Compound; Symmetry; Theory; Reuss bulk modulus at 300 K by a learned potential [GPa]; experiment
LuBO₃; C2/c, monoclinic; a learned potential, Reuss's bound at 300 K, on a structure that the potential relaxed and DFT didn't; 181.4; -
LaPd₃; Pm3̄m, cubic; a learned potential, Reuss's bound at 300 K, on a structure that the potential relaxed and DFT didn't; 119.3; -
Ti₂CuB₃; Cmcm, orthorhombic; a learned potential, Reuss's bound at 300 K, on a structure that the potential relaxed and DFT didn't; 206.1; -
CuMn₂AlTe₄; I4̄2m, tetragonal; a learned potential, Reuss's bound at 300 K, on a structure that the potential relaxed and DFT didn't; 47.4; -
PON; I4₁/a, tetragonal; a learned potential, Reuss's bound at 300 K, on a structure that the potential relaxed and DFT didn't; 9.6; PON (alloy, I-42d): bulk modulus 71 GPa (X-ray diffraction in a diamond anvil cell to 48 GPa)
Li4ICl3; Pm-3n; a learned potential, Reuss's bound at 300 K, on a structure that the potential relaxed and DFT didn't; 24.9; -
Ca₄PtGa₁₂; Im3̄m, cubic; a learned potential, Reuss's bound at 300 K, on a structure that the potential relaxed and DFT didn't; 57.7; -
TiNi; Fd3̄m, cubic; a learned potential, Reuss's bound at 300 K, on a structure that the potential relaxed and DFT didn't; 150.7; TiNi (B2, Pm-3m): bulk modulus 140 GPa
BeGaBO₄; R3, rhombohedral; a learned potential, Reuss's bound at 300 K, on a structure that the potential relaxed and DFT didn't; 201.7; -
Cu2Hg; Fd-3m; a learned potential, Reuss's bound at 300 K, on a structure that the potential relaxed and DFT didn't; 100.7; -
Rb₆MgF₈; Fm3̄m, cubic; a learned potential, Reuss's bound at 300 K, on a structure that the potential relaxed and DFT didn't; 30.1; -
Pb4Re6O19; I23; a learned potential, Reuss's bound at 300 K, on a structure that the potential relaxed and DFT didn't; 126.5; -
Sr₄Re₆O₁₉; I23, cubic; a learned potential, Reuss's bound at 300 K, on a structure that the potential relaxed and DFT didn't; 125.5; -
Sc₂InS₄; C2/m, monoclinic; a learned potential, Reuss's bound at 300 K, on a structure that the potential relaxed and DFT didn't; 35.1; -
PdAl₂O₄; I4̄2d, tetragonal; a learned potential, Reuss's bound at 300 K, on a structure that the potential relaxed and DFT didn't; 130.1; -
β-WSi₂; -; a learned potential, Reuss's bound at 300 K, on a structure that the potential relaxed and DFT didn't; 221.9; WSi2 (I4/mmm): bulk modulus 222 GPa
CaOs6Si4; P-6m2; a learned potential, Reuss's bound at 300 K, on a structure that the potential relaxed and DFT didn't; 230.1; -
TiNi₈Ga₃; P2/m, monoclinic; a learned potential, Reuss's bound at 300 K, on a structure that the potential relaxed and DFT didn't; 170.3; -
Mg₃HfNi₈Ga₄; Pm3̄m, cubic; a learned potential, Reuss's bound at 300 K, on a structure that the potential relaxed and DFT didn't; 127.3; -
Y₂WN₄; Pnma, orthorhombic; a learned potential, Reuss's bound at 300 K, on a structure that the potential relaxed and DFT didn't; 130.4; -
YAlTeO₆; P312, trigonal; a learned potential, Reuss's bound at 300 K, on a structure that the potential relaxed and DFT didn't; 162.7; -
CsCaF₃; Pm3̄m, cubic; a learned potential, Reuss's bound at 300 K, on a structure that the potential relaxed and DFT didn't; 52.3; bulk modulus 50.9 GPa (from measured elastic constants)
La3Au3As4; I-43d; a learned potential, Reuss's bound at 300 K, on a structure that the potential relaxed and DFT didn't; 91.5; -
MgAl₃₈SiSb₄₀; P4̄2m, tetragonal; a learned potential, Reuss's bound at 300 K, on a structure that the potential relaxed and DFT didn't; 56.6; -